HSE06 predicts that magnesium cyanamide in R-3m has a calculated direct band gap of 5.905 eV.

r2SCAN predicts that ZrCo4Sn in F-43m has an electronic DOS in a window of about ±0.2 eV centered on the Fermi energy of 0.921 states/eV per atom, a degree of spin polarisation around EF of -95.34 % and a highest spin moment of any atom of 1.731 μ_B.

PET-OMat-S+D3(BJ) (machine-learned potential) gives stannite-type Cu2CdGeTe4 (remark: without LO-TO splitting) a highest optical phonon frequency at Γ of 228 cm^-1.

optPBE-vdW gives HgTe in P42/mnm (+1.5% biaxial strain in the (001) plane, other dimensions held) a strain energy per atom of 3.278 meV atom⁻¹ and a ⟨σ∥⟩ (tension positive) of 0.864 GPa.

PBEsol gives NiMgGa in Amm2 a compression modulus of 87 GPa.

LAK predicts that CdZn5STe3Se2 in Cm (remark: doubtful: it includes the strain energy of another functional's geometry) has a formation energy referenced to the Cm phases of CdZn5SSe5 and CdZn5STe5 of 18.64 meV atom⁻¹.

r2SCAN gives ZrVPb in I4/mmm (in the unit cell of ZrVSb) an electronic DOS in a window of about ±0.2 eV centered on the Fermi energy of 0.641 states/eV per atom.

r2SCAN+rVV10 predicts that TiMn2Ga in Fm-3m ((001)-plane biaxial strain: -1.2%) (remark: doubtful) has a net spin moment of 1.15 μB per atom.

rSCAN predicts that TlBiSTe in R3m has a calculated electronic band gap of 0.78 eV.

LDA predicts that Ga5PBi2Sb2 in R3m has an average volume per atom of 27.2 Å3/atom.

r2SCAN predicts that Ga2AlP2As in Imm2 ((010)-plane biaxial strain: +2%) has a lowest zone-centre optic mode frequency (negative when imaginary) of 101.0 cm^-1, a mean κ_lat (T = 300 K) of 35.76 W m⁻¹ K⁻¹ and a direction-averaged lattice contribution to the thermal conductivity at 300 K with every element isotopically pure of 36.54 W m⁻¹ K⁻¹.

HSE06 gives Zr2CuSn in P4/mmm a lowest zone-centre optic mode frequency (negative when imaginary) of 88.37 cm^-1.

r2SCAN+D3(BJ) gives sodium triniobate in C2/c an average volume per atom of 12.1 Å3/atom. In the lab, NaNb3O8 (Pmmn) shows a volume of 14.05 Å³/atom (diffraction).

PET-OMAD-S (machine-learned potential) gives Rb2LiIrI2Br4 in C2/m an ω_max(Γ) of the simulation cell of 271.4 cm^-1 and a formation energy referenced to the P-3m1 phases of Rb2LiIrBr6 and Rb2LiIrI6 of 1.208 meV atom⁻¹.

PBEsol predicts that Pb2HfO4 in P42/mbc has a lowest zone-centre optic mode frequency (negative when imaginary) of 23.41 cm^-1, an average high-frequency dielectric constant of 5.221, a directionally averaged long-wavelength refractive index of 2.285 and a linear birefringence (e-ray index minus o-ray index) of 0.044.

HISS predicts that ZrCuIn in P63/mmc (in the unit cell of ZrAuIn) has an electronic DOS in a window of about ±0.2 eV centered on the Fermi energy of 0.264 states/eV per atom.

SevenNet-l3i5 (machine-learned potential) predicts that K2SCl4 in I4/mmm has a c44 of 3.97 GPa, a Hill-averaged Poisson ratio of 0.268, a longitudinal sound velocity vl (polycrystalline) of 2.962 km/s, a vt (polycrystal) of 1.668 km/s and a Debye temperature from elastic constants of 176.8 K.

r2SCAN+rVV10 predicts that Fe2CoPd3 in P2/m has a ΔEf of -0.08 eV atom⁻¹.

mBEEF predicts that NbRuIrMo in Pmmm has a calculated electronic band gap of 0.00 eV.

PBEsol predicts that LiGaTe2 in R-3m has a lowest zone-centre optic mode frequency (negative when imaginary) of 49.83 cm^-1, a basal-plane ρe-ph at 300 K of 108.4 μΩ·cm, a c-axis ρe-ph at 300 K of 360.0 μΩ·cm, a λ of 1.198 and an electron mean free path (EMFP) at 300 K of 1.940 nm.

PBEsol predicts that CdZrCu4 in F-43m has a ΔEf of -0.18 eV atom⁻¹.

PBEsol gives Rb2KAu3Bi2 in R-3m (under 3 GPa pressure) a lowest zone-centre optic mode frequency (negative when imaginary) of 34.02 cm^-1.

PBEsol gives MgCoO2 in P4/mmm (remark: not the ground state) a calculated electronic band gap of 0.00 eV.

MACE-MPA-0 (machine-learned potential) predicts that titanium dioxide in I4/mmm has a ΔEf of -3.16 eV atom⁻¹. Measurements on TiO2 (phase not stated) find a formation enthalpy of -944.7 kJ/mol (298 K).

PBEsol gives MgY3C in Pm-3m (+1% uniaxial strain parallel to [110]) a lowest zone-centre optic mode frequency (negative when imaginary) of 101.0 cm^-1.

TM gives VReSb4 in Cm an electronic DOS in a window of about ±0.2 eV centered on the Fermi energy of 0.492 states/eV per atom.

r2SCAN gives Sc3ZrSb2 in P-4m2 a calculated electronic band gap of 0.00 eV.

PET-OMat-S (machine-learned potential) gives Ga7NP3Bi3 in R3m a G_VRH of 13.05 GPa, a Young's modulus (Voigt–Reuss–Hill average) of 35.84 GPa, a c11 of 56.27 GPa, a c12 of 40.03 GPa, a c13 of 37.22 GPa and a c33 of 88.85 GPa.

mBEEF gives barium tritelluride in C2/m an average volume per atom of 38.9 Å3/atom.

vdW-DF2 gives Si3H12GaN in R3m (remark: without LO-TO splitting) a highest optical phonon frequency at Γ of 2241 cm^-1.

WC gives ScInW2O8 in P-3m1 (under 4 GPa pressure) a calculated electronic band gap of 2.59 eV.

PET-MAD-S 1.6 (machine-learned potential) predicts that ScAl5N6 in P-4m2 has a ΔEf of -1.64 eV atom⁻¹.